## yttrium tantalum oxide Y₃TaO₇ in C222₁, -3% (001) biaxial strain
GGA-PBEsol results
V/N: 13 A^3/atom
measured: unstrained Y3TaO7 (C2221): volume 13.17 Å³/atom (diffraction)

## L10 PtPd in P4/mmm
r²SCAN results
V/N: 15 A^3/atom

## In₄Ga₄SSe₇ in P3m1
PBE+D3(BJ) results
V/N: 27 A^3/atom

## barium cobalt indium oxide Ba₄Co₂In₂O₉ in Fmmm
PBE+U results
V/N: 17 A^3/atom

## lithium carbide LiC in Immm, -1.5% (100) biaxial strain
PET-OMAD-S (machine-learned potential) results
V/N: 11 A^3/atom
measured: unstrained LiC (Immm): volume 11.99 Å³/atom (diffraction)

## HfZr₄CN₄ in R3̄m, +4.5% strain applied along the [0001] axis
LDA results
V/N: 12 A^3/atom

## Zr₂CN in P3̄m1
GGA-PBE results
V/N: 13 A^3/atom

## WMoO6 in Amm2, +3% biaxial strain in the (001) plane
vdW-DF-C09 results
V/N: 12 A^3/atom